Compound & Space group & Case & Theory & Remark & Result & observed \\
\hline
orthorhombic K$_{2}$GeAs$_{2}$ & Ibam & Se dopant on an As site, dopant: Se, 12.5% & AM05 & doubtful: the moment doesn't fit the electron count, so bands are partly filled on this k-mesh & net spin magnetisation per cell 0.850 Bohr magnetons; maximum local spin moment 0.093 Bohr magnetons & - \\
monoclinic ordered WSe$_{1.25}$S$_{0.75}$ & Cm & P dopant on a S site (site 1 of 3), 1 of 6 replaced & PBE+D3(BJ) & - & ΔE$_{sub}$ 1.77 eV & - \\
hexagonal HfC & P6$_{3}$/mmc & Al dopant on a Hf site, 1 of 16 replaced & DFT-PBE & - & ΔE$_{sub}$ 2.86 eV & - \\
cubic BiNb$_{6}$Sb & Pm$\bar{3}$ & - & PET-OMat-S (machine-learned potential) & - & ΔE$_{f}$ -0.10 eV/atom & - \\
InGa2BP4 & Pmm2 & - & DFT-PBEsol & - & theoretical largest gap near E$_{F}$ 0.319 eV; theoretical energy separation between the highest filled and lowest empty states 0.319 eV & - \\
cubic CaSO$_{4}$ & F$\bar{4}$3m & - & SevenNet-l3i5 (machine-learned potential) & - & mean atomic volume 25.7 Å³ per atom & CaSO4 (Cmcm): volume = 12.72 Å³/atom (diffraction) \\
(110) CdTe surface & - & 14.0 Å thin film & DFT-PBE & - & theoretical min. direct gap 1.158 eV & bulk CdTe (zincblende, F-43m): band gap = 1.43 eV (298 K) \\
orthorhombic Al$_{2}$In$_{4}$B$_{2}$SbAs$_{7}$ & Amm2 & - & MACE-MPA-0 (machine-learned potential) & - & mean atomic volume 24.5 Å³ per atom & - \\
(001) RbSO₂F surface & P2₁/m, #11 & 20.4 Å film & DFT-PBEsol & - & nearest-neighbor distance averaged over all atoms 1.830 angstrom; film thickness (nucleus to nucleus) 18.70 angstrom; shortest interatomic distance 1.478 angstrom & - \\
Sb4S3Te2Se & Pm & - & PBE+D3(BJ) & - & hole effective mass (harmonic mean over directions) 0.674 mₑ; mixing enthalpy with respect to P21/m Sb$_{4}$S$_{3}$Se$_{3}$ and P21/m Sb$_{4}$S$_{3}$Te$_{3}$ 4.394 meV per atom & - \\
B2 RuAl & Pm-3m & (110) surface, 6.3 Å film & WC & doubtful: it includes the strain energy of another functional's geometry & surface formation energy 2.48 J/m2 & - \\
(010) orthorhombic Cd$_{3}$Se$_{2}$S surface & Cmc2$_{1}$ & 3.7 Å thin film & MACE-MPA-0 (machine-learned potential) & - & surface formation energy 0.20 J/m2 & - \\
(11$\bar{2}$0) rhombohedral NbTaCN surface & R3m & 9.5 Å thin film & optB88-vdW & - & work function φ 4.24 eV & - \\
(001) orthorhombic Ti$_{2}$ZrN$_{3}$ surface & Immm & 4.6 Å thin film & DFT (LDA) & - & work function φ 3.90 eV & - \\
rhombohedral Sb$_{2}$Se$_{2}$Te & R$\bar{3}$m & - & hybrid DFT (HSE06) & - & theoretical largest gap near E$_{F}$ 0.405 eV; theoretical energy separation between the highest filled and lowest empty states 0.405 eV & - \\
orthorhombic ordered Hf$_{0.25}$Zr$_{0.75}$O$_{2}$ & Amm2 & neutral O-site vacancy (site 4 of 6), 24-site supercell, all Δμ = 0 relative to the elemental phases & DFT-PBEsol & - & defect formation enthalpy ΔH$_{f}$ 6.03 eV & - \\
orthorhombic MoSi$_{2}$ & Fmmm & vanadium dopant on a Mo site, biaxial ε$_{∥}$ = +0.75% on (110), doping level 1/9 & SevenNet-0 (machine-learned potential) & - & ΔE$_{sub}$ 0.44 eV & - \\
Cu & - & (111)-cut slab, about 8 Å thick, with palladium in place of the outermost copper & DFT (LDA) & doubtful & work function φ 5.56 eV & - \\
ScNbInC & P63mc & (10-10) surface, 14.1 Å film & DFT (r2SCAN) & - & work function φ 3.43 eV & - \\
tetragonal Tl$_{6}$Sb$_{5}$Bi & P$\bar{4}$m2 & Cd dopant on a Tl site (site 2 of 3), 1 of 12 replaced & DFT-PBE & - & unit cell dimension a 4.807 angstrom; unit-cell parameter c 20.43 angstrom; mean dopant–neighbour distance over the 4 closest atoms 2.856 angstrom; atomic volume change ΔΩ/Ω$_{0}$ -1.254 % & - \\
alpha-TiCl$_{3}$ & R$\bar{3}$ & - & MACE-MPA-0 (machine-learned potential) & doubtful: it includes the strain energy of another functional's geometry & ΔE$_{f}$ -1.72 eV/atom & formation enthalpy = -172.5 kcal/mol (BiI3 type, 298 K) \\
triclinic Ba$_{3}$B$_{6}$Sn$_{2}$O$_{16}$ & P$\bar{1}$ & - & DFT-PBE & - & hole effective mass (harmonic mean over directions) 6.897 mₑ & - \\
monoclinic IrBr$_{3}$ & C2/m & 2D slab, 1-layer & PBE+D3(BJ) & - & ΔE$_{f}$ -0.41 eV/atom & - \\
Pb3ZrTi2O9 & Pm & - & MACE-MPA-0 (machine-learned potential) & - & ΔE$_{f}$ -2.50 eV/atom & - \\
tetragonal RuZrCa$_{2}$O$_{6}$ & I4/m & - & WC & - & magnetization M 0.20 Bohr magnetons per atom & - \\
chalcopyrite AgGaSe2 & I-42d & (110) surface, 8.4 Å film & DFT (r2SCAN) & - & ionization potential 5.93 eV & - \\
(11$\bar{2}$0) trigonal ordered Mg$_{0.5}$Zn$_{0.5}$O surface & P3m1 & 4.9 Å thin film & DFT-PBE & - & nearest-neighbor distance averaged over all atoms 1.922 angstrom; film thickness (nucleus to nucleus) 3.307 angstrom; shortest interatomic distance 1.880 angstrom & - \\
(010) monoclinic ordered AlP$_{0.75}$As$_{0.25}$ surface & Cm & 5.9 Å thin film & rSCAN & doubtful: it includes the strain energy of another functional's geometry & surface formation energy 1.04 J/m2 & - \\
ilmenite-type LiAsO$_{3}$ & R$\bar{3}$ & F dopant on an O site, 1 of 24 replaced & DFT-PBEsol & - & unit cell dimension a 4.887 angstrom; unit-cell parameter c 14.22 angstrom; mean dopant–neighbour distance over the 3 closest atoms 2.010 angstrom; atomic volume change ΔΩ/Ω$_{0}$ 1.980 % & - \\
(11$\bar{2}$0) trigonal ordered Ga$_{0.5}$Al$_{0.5}$Sb surface & P3m1 & 6.5 Å thin film & HSE06@PBE & - & theoretical bandgap energy 0.91 eV & - \\
triclinic MoWS$_{2}$Se$_{2}$ & P1 & neutral Se-site vacancy (site 2 of 4), supercell size: 24 atoms & DFT (LDA) & - & theoretical largest gap near E$_{F}$ 0.324 eV; theoretical energy separation between the highest filled and lowest empty states 0.324 eV & MoWS2Se2 (alloy, P63/mmc): optical gap = 1.74 eV (nanostructure, UV-Vis absorbance) \\
WNbS2Se2 & P-6m2 & neutral W interstitial, 24-atom cell & DFT-PBE & - & mean density of states in a window of roughly ±0.4 eV centred on E$_{F}$ 0.382 states/eV per atom & - \\